Calculated properties

With hybrid DFT (HSE06), we obtain for BeCd₃TeSe₃ in R3m a formation energy of -0.7 eV/atom.
Calculations on CdIn₇Se₈ in Cm (well-separated dopants) with r2SCAN+D3(BJ) yield an energy change ΔE on forming the pair from isolated defects of 0.000 eV.
With optB88-vdW, we obtain for the (010) surface of Mg2ZrIr3 in Cmmm (20.1 Å film) a workfunction of 4.8 eV.
Calculations on the ScAgSnS₃(010) surface in Cmcm (13.7-Å-thick slab) with GAM (remark: doubtful: it includes the strain energy of another functional's geometry) yield an E_surf of 0.1 J/m^2.
With DFT-LDA, we obtain for Au₃GeSb in P1̄ a density of states N(E) averaged over approximately EF ± 0.2 eV of 0.329 states/eV per atom.
With r2SCAN+D3(BJ)-ATM, we obtain for an atomically thin sheet of YPSe₄ in P1̄ (2-layer slab) an average electron effective mass of 0.79 mₑ.
Experimentally, BiSBr (Pnma) has a density of 6.83 g/cm³ (298 K, X-ray). Calculations on bismuth sulfobromide in P2₁/m with HSE06+D3 yield a unit-cell parameter a of 6.206 angstrom, a lattice parameter b of 4.094 angstrom, a unit-cell parameter c of 7.370 angstrom, a mass per unit volume of 5.693 g/cm³, an average nearest-neighbor distance of 2.746 angstrom and a ∠(a, c) of the conventional cell of 90.91 deg.
With rVV10, we obtain for a neutral As vacancy (4-fold site) in FeAs2O in Pmc21 (32-atom cell) (remark: doubtful: the moment doesn't fit the electron count, so bands are partly filled on this k-mesh) a theoretical energy separation between the highest filled and lowest empty states of 0.000 eV.
Calculations on Br substituting for O (3-fold site) in orthorhombic SrCuO₂ (site fraction 1/16) with optB86b-vdW+U yield a density of states N(E) averaged over approximately EF ± 0.4 eV of 0.198 states/eV per atom.
Calculations on the La₄YGa₅(101) surface in P4/mmm (10.8-Å-thick slab) with DFT (r2SCAN) yield a theoretical bandgap of 0.0 eV.
With vdW-DF3-opt2, we obtain for TiNb₂Ge₂ in P4/mbm a theoretical bandgap of 0.0 eV.
With r2SCAN+D3(BJ), we obtain for Sr₂Zn₃O₅ in Immm a theoretical smallest valence-to-conduction band gap at the same k-point of 1.583 eV.
With hybrid DFT (HSE06), we obtain for a neutral vacancy on the Ga sublattice in ordered Sc₀.₇₅Ga₀.₂₅N in C2/m (supercell of 32 atoms) (remark: doubtful: the moment doesn't fit the electron count, so bands are partly filled on this k-mesh) a theoretical width of the largest electronic gap close to EF of 1.310 eV, a theoretical energy separation between the highest filled and lowest empty states of 0.000 eV, a total spin moment per cell of 2.25 Bohr magnetons and a largest local spin magnetic moment μ_spin of 0.352 Bohr magnetons.
With r2SCAN+D3(BJ)-ATM, we obtain for the (100) surface of RhPdAs in P4/nmm (5.8 Å film) an E_surf of 1.6 J/m^2.
With DFT (PBEsol), we obtain for Sc₂Rh₅ZnB₂ in P4/mbm a density of states N(E) averaged over approximately EF ± 0.4 eV of 0.361 states/eV per atom.
In experiments on Rb2NaNiF6 (Fm-3m), a = 8.37 Å (powder). Calculations on elpasolite Rb₂NaNiF₆ with DFT (r2SCAN) yield a unit-cell parameter a of 8.368 angstrom.
Calculations on the (10-10) surface of AgAlO2 in P63/mmc (7.5 Å film) with DFT (r2SCAN) yield an E_surf of 1.0 J/m^2.
Calculations on KPdH in Cmcm with r2SCAN+D3(BJ)-ATM yield a theoretical width of the largest electronic gap close to EF of 1.084 eV and a theoretical energy separation between the highest filled and lowest empty states of 1.084 eV.
Calculations on neutral interstitial H in BaIrGa₂ in P6₃/mmc (32-atom supercell, referenced to the pure elements) with DFT (r2SCAN) yield an E_form of -0.5 eV.
With DFT (PBEsol), we obtain for CuZnP₂O₇ in C2/c a formation energy of -1.9 eV/atom.
Calculations on a (001) surface slab of Pt₅Ni₄ (approximately 8 Å thick, {210} in cubic notation) with DFT (PBEsol) yield a magnetic moment of 0.4 Bohr magnetons per atom.
In the lab, AlAs (zincblende, F-43m) shows an electron affinity of 3.5 eV (298 K). Calculations on the aluminum arsenide(110) surface (12.1-Å-thick slab) with SCAN yield an EA of 4.3 eV.
Calculations on the (010) surface of PtPd5 in C2/m (4.1 Å film) with DFT (PBEsol) yield an E_surf of 2.0 J/m^2.
Experimentally, Zn3N2 (cubic anti-bixbyite, Ia-3) has an optical gap of 1.31 eV (film, optical transmittance and reflectance). Calculations on Li substituting for Zn in Zn3N2 in Ia-3 (1 in 24) with hybrid DFT (HSE06) yield a theoretical width of the largest electronic gap close to EF of 0.952 eV and a theoretical energy separation between the highest filled and lowest empty states of 0.000 eV.
With DFT (PBEsol), we obtain for Co substituting for Ta (4-fold site) in Ta₅B₂P in Fmmm (site fraction 1/20) a density of states N(E) averaged over approximately EF ± 0.4 eV of 0.306 states/eV per atom, a spin polarization near the Fermi level of -5.47 %, a total spin moment per cell of 0.552 Bohr magnetons and a largest local spin magnetic moment μ_spin of 0.483 Bohr magnetons.
With DFT (r2SCAN), we obtain for Mg₄YPt₂ in P4₂/mnm a unit-cell parameter a of 7.933 angstrom, a unit-cell parameter c of 4.458 angstrom, a mass per unit volume of 6.822 g/cm³, an average nearest-neighbor distance of 2.718 angstrom and a minimum nearest-neighbour distance of 2.676 angstrom.
Calculations on an atomically thin sheet of MoVPt₂Se₈ in P2 (2-layer slab) with vdW-DF-cx yield a workfunction of 4.9 eV.
Experimentally, Fe3Ga (Fm-3m) has an ordered moment of 1.7 μB (for Fe). With DFT (r2SCAN), we obtain for D019 Fe3Ga in P63/mmc a density of states N(E) averaged over approximately EF ± 0.4 eV of 0.617 states/eV per atom, a spin polarization near the Fermi level of -44.50 % and a largest local spin magnetic moment μ_spin of 2.634 Bohr magnetons.
Calculations on PtZn7 in Fm-3m with DFT (r2SCAN) yield a density of states N(E) averaged over approximately EF ± 0.4 eV of 0.237 states/eV per atom.
Calculations on a neutral Ti-on-Co antisite (4-fold site) in Co2TiO4 in Imma (28-atom cell) with DFT (PBEsol) (remark: not the ground state) yield a theoretical energy separation between the highest filled and lowest empty states of 0.000 eV.
Calculations on a neutral Sr vacancy in BaSrFe2O6 in P4/mmm (40-atom cell) with DFT (PBEsol) yield a density of states N(E) averaged over approximately EF ± 0.4 eV of 0.345 states/eV per atom, a spin polarization near the Fermi level of -18.76 % and a largest local spin magnetic moment μ_spin of 2.710 Bohr magnetons.
Calculations on Pt substituting for Cu in Sc₄AgCu in P4/mmm (site fraction 1/4) with DFT (PBEsol) yield a substitution energy E_sub of -2.1 eV.